We ran LDA on Nb3Ga [Pm-3m] (constrained to the Nb3Si lattice) and found that its calculated energy gap is 0.00 eV. In experiments on unstrained Nb3Ga (Pm-3n), the band gap is 0 eV (a metal, no gap).